Ga2PSb, (11-20) slab, approx. thickness: 8 Å, orientation: {110} (parent cubic basis) by DFT (LDA) → lattice constant a 7.014 angstrom, b 7.044 angstrom, average nearest-neighbor distance 2.398 angstrom, thickness d from the bottommost to the topmost atom 7.149 angstrom
MgCdZn4O6 [Cm], (010) facet, 10.0-Å-thick slab by DFT-PBE → electron affinity 5.0 eV
Ge8SnSi [Cm] by DFT (r2SCAN) → highest phonon frequency at q = 0 for the cell used in the calculation 383.3 cm^-1, mixing energy relative to Ge4Si and Ge4Sn in the Imm2 structure 5.595 meV per atom
rhombohedral diantimony triselenide [R-3m], free-standing 2D crystal, thickness 1 layer by PBE+D3 → valence band maximum below the vacuum level 5.4 eV [lab value: Sb2Se3 (orthorhombic, Pbnm setting, Pnma): ionisation energy = 5.13 eV ((100) face, XPS valence band edge and secondary electron cut-off)]
Ni3Pd [Pmmn], (100) facet, 8.4-Å-thick slab by DFT-PBE → workfunction 5.0 eV
Sr3Fe2O5Br2 [I4/mmm] by hybrid DFT (HSE06) (remark: not the ground state) → maximum spin magnetic moment on a single atom 3.920 μ_B [lab value: ordered moment = 4.07 μB (for Fe, 2 K, neutron powder diffraction)]
SrCuSb [P63/mmc], neutral Sb-on-Cu antisite defect (Sb_Cu), cell size N_atoms = 24 by DFT-PBEsol → density of states within about 0.4 eV of the Fermi energy 0.160 states/eV per atom
Pd4Te5Se3 [R3] by DFT (LDA) → cell volume per atom 21 A^3/atom
MgCdIn4O8 [F-43m] by DFT-PBEsol → one-third of the trace of the high-frequency dielectric tensor 4.468
MgAg3 [I4/mmm], (100) surface, 6.1 Å film by PW91 → density of states within about 0.2 eV of the Fermi energy 0.322 states/eV per atom
AlGaN2 [R-3m] by r2SCAN+D3(BJ) → bulk modulus B 267 GPa
gamma-InSe [R3m], sheet, 1 layer by rev-vdW-DF2 (remark: doubtful: it includes the strain energy of another functional's geometry) → formation energy from the elements -0.4 eV per atom
MoReS2Te2 [Imm2], neutral native Te interstitial (Te_i), 24-atom cell, μi = μi(pure element) by MACE-MPA-0 (machine-learned potential) → defect formation energy 3.3 eV
PtGe2 [Pnnm], (100) surface, 11.6 Å film by RPBE (remark: doubtful: it includes the strain energy of another functional's geometry) → γ_surf 1.3 J/m²
TiVO4 [I-4m2] by DFT-PBE → lattice constant a 3.770 angstrom, c-axis lattice parameter 9.563 angstrom, theoretical density 3.978 g/cm³, average nearest-neighbor distance 1.928 angstrom, minimum atomic pair distance r_min 1.921 angstrom
Ge3Si3N8 [Cc], B incorporated on the Ge sublattice (B_Ge) (site 1 of 3), site fraction 1/6 by DFT-PBEsol (remark: doubtful) → total spin moment ms of the cell 0.371 μ_B, maximum spin magnetic moment on a single atom 0.045 μ_B
V3B2 [P4/mbm], (100) facet, 11.5-Å-thick slab by DFT (LDA) (remark: doubtful: it includes the strain energy of another functional's geometry) → γ_surf 4.5 J/m²
Mg4GeSiO8 [P3m1], Li incorporated on the Mg sublattice (Li_Mg) (site 2 of 2), site fraction 1/8 by DFT-PBE → lattice constant a 6.101 angstrom, c-axis lattice parameter 4.912 angstrom, mean dopant-site bond length (CN = 6) 2.297 angstrom, relative change in volume per atom 2.259 %
rhombohedral LaAlO3 [R-3c] by DFT-PBE → theoretical Eg 4.0 eV [lab value: band gap = 5.6 eV (single crystal, optical measurement)]
2H delafossite silver indium oxide, Ge incorporated on the In sublattice (Ge_In), site fraction 1/8 by DFT-PBE → lattice constant a 3.306 angstrom, c-axis lattice parameter 12.77 angstrom, mean dopant-site bond length (CN = 6) 2.004 angstrom, relative change in volume per atom -1.691 %
Ca2P [R-3m], (11-20) surface, 6.2 Å film by DFT-PBE → γ_surf 0.7 J/m²
diantimony tritelluride [Pnma], neutral Te vacancy (V_Te) (site 2 of 3), supercell size: 40 atoms, chemical potential limit: Sb-rich by SevenNet-l3i5 (machine-learned potential) (remark: doubtful: it includes the strain energy of another functional's geometry) → defect formation energy 0.6 eV
ThCr2Si2 [I4/mmm], neutral native Th interstitial (Th_i), cell size N_atoms = 25 by DFT-PBEsol → maximum host-atom displacement 0.878 angstrom
double perovskite Ba2ScNbO6, La incorporated on the Ba sublattice (La_Ba), site fraction 1/6 by DFT (LDA) → lattice constant a 8.118 angstrom, mean dopant-site bond length (CN = 12) 2.804 angstrom, relative change in volume per atom -1.033 %